| Formula | Space group | System | Method | Volume [Å³ per atom] | observed |
|---|---|---|---|---|---|
| NaZnCO3F | P-6m2 | - | vdW-DF-cx | 11.4 | - |
| Ba2CuTe3 | #174 | - | SevenNet-l3i5 (machine-learned potential) | 48.3 | - |
| B2 CoAl | #221 | - | AM05 | 11.2 | - |
| PdSn | R-3m | - | PBEsol | 18.6 | PdSn (Pnma): volume 18.74 Å³/atom (diffraction) |
| Ge3N4 | #159 | - | LDA | 12.0 | - |
| ScHF2 | #123 | - | SevenNet-l3i5 (machine-learned potential) | 16.9 | - |
| In4PAs2Sb | #6 | (001) plane strained biaxially by +0.75% | PBEsol | 29.3 | - |
| BiSbS3 | Immm | - | PET-OMAD-S (machine-learned potential) | 23.8 | - |
| MgO | #194 | - | PBEsol | 17.9 | MgO (Fm-3m): volume 9.35 Å³/atom (300 K, diffraction) |
| Sr2HfSnO6 | #123 | - | vdW-DF-C09 | 13.7 | - |
| Au4Ag2Pd3Sb3 | #156 | - | PBE | 22.9 | - |
| Cs2AgSbCl6 double perovskite | - | - | PBE | 32.1 | volume 30.32 Å³/atom (213 K, diffraction) |
| HfNb4N5 | I4/mmm | at 12 GPa | PET-OMAD-S (machine-learned potential) | 10.3 | - |
| kesterite Cu2ZnSnO4 | - | - | MACE-MPA-0 (machine-learned potential) | 13.2 | - |
| TiW2NbSi4 | #25 | - | PBEsol | 14.7 | - |
| SnO2 | #137 | - | revPBE | 12.1 | SnO2 (P42/mnm): volume 11.92 Å³/atom (diffraction) |
| ScRh3Co3P4 | #6 | under uniaxial strain of -3.6% in the [010] direction | PET-OMat-S (machine-learned potential) | 12.7 | - |
| TiVO4 | #7 | - | PBE | 10.4 | - |
| 2H-WTe2 | P63/mmc | - | LDA | 23.9 | - |
| ZrTiS4 | #164 | - | r²SCAN+D3(BJ)-ATM | 21.1 | - |
| Pt | - | - | GFN1-xTB (tight binding) | 17.3 | volume 15.09 Å³/atom (diffraction) |
| Co4GeSi3 | #146 | under uniaxial strain of +1% in the [11-20] direction | PBE | 11.4 | - |
| L12 AuCu3 | Pm-3m | +3% uniaxial strain along [001] | PBEsol | 12.9 | unstrained AuCu3 (Pm-3m): volume 13.08 Å³/atom (diffraction) |
| FeCo2 | #164 | - | EAM (force field) | 11.2 | - |
| rock-salt SiC | Fm-3m | - | PBEsol | 8.2 | SiC (R3m): volume 10.35 Å³/atom (diffraction) |
| Ba2ZrTiO6 | #123 | under uniaxial strain of +1% in the [110] direction | rigid-ion Morse (force field) | 13.9 | - |
| Sc4AsN3 | #8 | - | LDA | 16.0 | - |
| NbVSi4 | F222 | at 2.5 GPa | PBE | 13.7 | - |
| MgF2 | #152 | - | PBEsol | 21.9 | MgF2 (P42/mnm): volume 10.87 Å³/atom (diffraction) |
| Al2PCl | #187 | - | rev-vdW-DF2 | 29.9 | - |
| Li2Ag3MnF8 | #1 | - | PBE+U | 13.9 | - |
| Cd5HgSe6 | #164 | - | LDA | 22.0 | - |